With r2SCAN+D3(BJ), we obtain for RhClBr2 (space group C2/m, #12) an electron effective mass of 1.23 m_e.
With PET-OMat-S (machine-learned potential), we obtain for Y2Se2S (space group P-1) a volume of 28.0 Å³/atom.
Calculations on AgMgY$_2$ (space group P4mm, tetragonal) with N12 yield a volume of 25.0 Å³/atom.
With r2SCAN meta-GGA, we obtain for Al2LaZn3 (space group P6/mmm) a computed band gap of 0.00 eV.
With DFT (PBEsol), we obtain for LaGd3Y4Bi4 (space group C2/m) a magnetic moment of 1.89 μB/atom.
Calculations on Al$_2$Hf$_6$Ni (space group P$\bar{6}$2m, hexagonal) with PBEsol+DMFT yield a largest lasting moment of a d shell in the paramagnet of 0.031 μB, a largest instantaneous moment of a d shell of 1.065 μB and a mass enhancement of the quasiparticles of 1.012.
Calculations on SrCaAu2P2 (space group Imm2) with r2SCAN meta-GGA yield a density of 7.337 g/cm³, a mean distance to the nearest neighbour of 2.712 Å, a lattice constant a of 4.304 Å, a lattice constant b of 16.45 Å, a lattice constant c of 7.462 Å and a mean distance from Sr to its 12 nearest neighbours of 3.237 Å.
With r2SCAN meta-GGA, we obtain for CsNbS$_2$ (space group P$\bar{6}$m2, hexagonal) a density of 5.316 g/cm³, a mean distance to the nearest neighbour of 2.746 Å, a lattice constant a of 3.531 Å, a lattice constant c of 8.385 Å and a mean distance from the Cs site to its 14 nearest neighbours of 3.555 Å.
With HSE06 hybrid DFT, we obtain for IrNiP$_2$Y (space group I$\bar{4}$m2, tetragonal) a density of states within about 0.2 eV of the Fermi level of 0.422 states/eV per atom, an elastic constant C11 of 257.2 GPa, an elastic constant C12 of 85.58 GPa, an elastic constant C13 of 150.6 GPa, an elastic constant C33 of 304.3 GPa and an elastic constant C44 of 87.75 GPa.
Calculations on Pd$_2$PtZn (space group P4/mmm, tetragonal) with r2SCAN meta-GGA (remark: doubtful) yield a mean Fermi velocity of 3.692 10⁵ m/s.
Calculations on CuMn2InS4 (space group I-42m) (on the lattice of CuMn2InSe4) with DFT (PBEsol) yield a computed smallest direct gap of 0.780 eV.
Calculations on BiCu$_2$GaO$_6$ (space group R3, rhombohedral) with DFT (PBEsol) yield an elastic constant C44 of 37.50 GPa, a Poisson's ratio (Hill average) of 0.367, a longitudinal speed of sound in a polycrystal of 5.098 km/s, a transverse speed of sound in a polycrystal of 2.336 km/s and an elastic Debye temperature of 354.6 K.
Calculations on Cl$_6$SnSr (space group Fm$\bar{3}$m, cubic) with r2SCAN meta-GGA yield an electron effective mass of 0.50 m_e.
With r2SCAN meta-GGA, we obtain for SnGe3 (space group P-4m2) (-0.5% biaxial strain in the (001) plane) a volume of 25.6 Å³/atom.
With r2SCAN+D3(BJ)-ATM+SOC, we obtain for Hf$_2$Se$_4$Te$_2$Ti (space group P3m1, trigonal) a volume of 26.2 Å³/atom.
Calculations on SnHgS2 (space group R3m) with r2SCAN meta-GGA yield a transverse speed of sound in a polycrystal of 1.427 km/s and an elastic Debye temperature of 159.7 K.
Calculations on LiYBr4 (space group C2/m) with rVV10 (remark: doubtful) yield a hole mass (harmonic mean over directions) of 1.120 m_e.
Calculations on O$_9$Si$_4$Sn (space group C2, monoclinic) with r2SCAN meta-GGA yield a computed band gap of 3.75 eV.
Calculations on CoTe5 (space group P2/m) with HISS (remark: doubtful: it relaxed to a cell whose proportions differ from the given one's by over 8%) yield a computed band gap of 0.00 eV.
With BEEF-vdW, we obtain for GaSiO3 (space group P-31m) (+1.5% shear strain between [0001] and [11-20]) an energy relative to the unstrained cell of 0.383 meV/atom and a shear stress of 0.654 GPa.
Calculations on Ba$_2$BiKO$_5$ (space group Immm, orthorhombic) (biaxially strained by -3% in the (010) plane) with r2SCAN meta-GGA (remark: without LO-TO splitting) yield a highest zone-center phonon of 656 cm-1.
With SCAN0, we obtain for GaInPSb (space group Pmm2, orthorhombic) a computed smallest direct gap of 1.386 eV.
Calculations on FMgO (space group C2/m, monoclinic) with AFQMC yield a cohesive energy of 4.514 eV/atom.
With r2SCAN meta-GGA, we obtain for CHf$_3$O$_2$ (space group Immm, orthorhombic) (under biaxial strain of +2% in the (001) plane, other dimensions fixed) a density of states within about 0.2 eV of the Fermi level of 0.293 states/eV per atom, an energy relative to the unstrained cell of 16.10 meV/atom and a mean in-plane stress, positive in tension of 10.09 GPa.
With DFT (PBEsol), we obtain for Ag$_2$CsFrTe$_2$ (space group P$\bar{3}$m1, trigonal) a lowest optical phonon at the zone centre (negative if imaginary) of 34.21 cm⁻¹.
Calculations on Ir$_4$PbSn$_7$ (space group P$\bar{4}$3m, cubic) with PET-MAD-S 1.6 (machine-learned potential) yield a transverse speed of sound in a polycrystal of 1.711 km/s and an elastic Debye temperature of 204.8 K.
Calculations on ordered Mg$_{0.5}$Cd$_{0.5}$S (space group Cm, monoclinic) with DFT (PBEsol) yield a formation energy of -1.03 eV/atom.
Calculations on w-boron nitride (space group P6$_3$mc, hexagonal) (biaxially strained by +0.5% in the (11$\bar{2}$0) plane) with r2SCAN+D3(BJ) yield a volume of 5.9 Å³/atom. In experiments on unstrained BN (F-43m), the volume is 5.91 Å³/atom (diffraction).
Calculations on CoFe$_2$Ir$_6$Zr$_3$ (space group C2/m, monoclinic) with DFT (PBEsol) yield a bulk modulus of 245 GPa.
With DFT-LDA, we obtain for As$_2$Cd$_2$CuO$_8$ (space group P$\bar{1}$, triclinic) (remark: doubtful: it includes the strain energy of another functional's geometry) a formation energy of -1.21 eV/atom.
Calculations on Pb$_2$SSeSn$_2$Te$_2$ (space group Pm, monoclinic) with rVV10 yield a volume of 32.1 Å³/atom.
Calculations on CdHg$_2$Se$_5$Zn$_2$ (space group I$\bar{4}$m2, tetragonal) (biaxially strained by -2% in the (001) plane) with PET-OMat-S (machine-learned potential) yield a volume of 27.2 Å³/atom.